| Formula | Symmetry | Case | Functional | Remark | Result | measured |
|---|---|---|---|---|---|---|
| AgPbRu$_{2}$O$_{7}$ | Imma | - | DFT-PBEsol | - | shear modulus 88 GPa; Young's modulus 226 GPa | - |
| Sr$_{4}$As$_{2}$O | I4/mmm | O vacancy | the study of a defect in DD-RSH-CAM (with r²SCAN's lattice and size correction) | - | defect's donor level by DD-RSH-CAM, below the conduction-band bottom 0.33 eV; distance of the O vacancy's deepest level from a band edge, by DD-RSH-CAM 0.44 eV | - |
| MgCd$_{2}$BeTe$_{4}$ | I$\bar{4}$ | - | DFT-PBEsol | - | volume 30.4 Å³/atom | - |
| In2Se7 | P21/c | - | r²SCAN+D4 | - | theoretical excess of a free layer's least direct gap over its band gap 0.00 eV; depth of a free layer's highest filled level below the vacuum's 5.38 eV; step in the vacuum level across a free layer 0.00 eV; theoretical excess of a free layer's band gap over the crystal's 0.13 eV; net moment of a free layer 0 μB per nm² | - |
| K$_{2}$NiSnSe$_{4}$ | I4/mcm | - | DFT-r2SCAN | - | bulk modulus 25 GPa | - |
| ScZr3C3 | C2/m | - | r²SCAN+rVV10 | - | bulk modulus 149 GPa | - |
| Ti$_{2}$AlB$_{6}$ | P6/mmm | - | DFT-r2SCAN | - | density 4.11 g/cm³; energy above competing phases 35 meV/atom; cohesive energy 6.28 eV/atom; states at Fermi level 0.19 per eV per atom | - |
| NaHgCl3 | Pnma | - | HSE06 with spin-orbit coupling | - | theoretical band gap 3.88 eV | - |
| Fe2W3O12 | Pbcn | element: O | r²SCAN+U | - | energy of a vacancy of O in a face 4.05 eV | - |
| Cu$_{4}$As$_{7}$TeO$_{24}$ | Pmm2 | - | DFT-r2SCAN | the magnetic order is undecided | net magnetic moment 0.10 μB/atom | - |
| Sc3Zr6C8 | P1 | - | DFT (LDA) | - | volume 13.2 Å³/atom | - |
| KBaSrLaTi$_{4}$O$_{12}$ | Pmm2 | - | DFT-HSE06 | - | theoretical band gap 3.51 eV | - |
| Ni6Rh3Sb7Te5 | P31m | - | DFT-r2SCAN | - | volume 20.5 Å³/atom | - |
| ScRhTe | P6$_{3}$mc | - | DFT-r2SCAN | - | density 7.43 g/cm³; energy above competing phases 37 meV/atom; cohesive energy 5.08 eV/atom | - |
| CuC2NH2Br | P-1 | - | r²SCAN+D4 | - | bulk modulus 18 GPa | - |
| TiO$_{2}$ | Imma | - | r²SCAN+U | - | formation energy -3.22 eV/atom | TiO2 (P42/mnm): formation enthalpy -943.9 kJ/mol (298 K, CODATA review of thermochemical data) |
| W4AlC3 | P63/mmc | - | DFT-r2SCAN | - | volume 11.7 Å³/atom | - |
| Al$_{4}$O$_{3}$ | Pmc2$_{1}$ | - | r²SCAN+rVV10 | - | net magnetic moment 0.00 μB/atom | - |
| Pb$_{3}$HfO$_{8}$ | Cmmm | - | DFT-r2SCAN | no self-trapped carrier was found | electron self-trapping energy 0.00 eV | - |
| Tl2Se | P-3m1 | - | r²SCAN+rVV10 | - | net magnetic moment 0.00 μB/atom | - |
| chalcopyrite LiInTe$_{2}$ | - | - | r²SCAN+rVV10 | - | density 4.79 g/cm³; energy above competing phases -31 meV/atom; cohesive energy 3.07 eV/atom | density 4.87 g/cm³ (tetragonal) |
| Li15CuNi4(PO4)8 | P1 | - | r²SCAN+U | - | volume 10.8 Å³/atom | - |
| Ce$_{3}$ON$_{3}$ | I$\bar{4}$3m | - | DFT-r2SCAN | - | net magnetic moment 0.14 μB/atom | - |
| K$_{2}$Mo$_{3}$O$_{10}$ | Pnma | neutral O vacancy, O-rich conditions | DFT-r2SCAN | - | formation energy 3.61 eV | - |
| Bi$_{3}$Ge$_{3}$O$_{11}$ | Pn$\bar{3}$ | - | DFT-r2SCAN | - | volume 11.3 Å³/atom | - |
| Zr$_{2}$MnGe$_{2}$(201) surface | P4/mbm | - | DFT-r2SCAN | - | work function 4.20 eV | - |
| Lu2ScAlO6 | P21/c | - | r²SCAN0 | - | volume 10.8 Å³/atom | - |
| ZnSnP$_{2}$(21$\bar{3}$0) surface | P31m | - | r²SCAN+rVV10 | perhaps lowered by a distortion | surface energy 0.85 J/m2 | - |
| Mg$_{2}$Cd$_{3}$TeSe$_{4}$(100) surface | I$\bar{4}$m2 | - | r²SCAN+rVV10 | - | surface energy 0.50 J/m2 | - |
| Ca2CdO3 | Cmcm | - | DFT-r2SCAN | - | shear modulus 31 GPa; Young's modulus 84 GPa | - |
| BaZrN2 | Pna21 | - | DFT-r2SCAN | - | density 5.29 g/cm³; energy above competing phases 52 meV/atom; cohesive energy 5.81 eV/atom | - |
| KPb$_{7}$Mo$_{8}$O$_{32}$ | I$\bar{4}$ | - | DFT-r2SCAN | - | shear modulus 26 GPa; Young's modulus 69 GPa | - |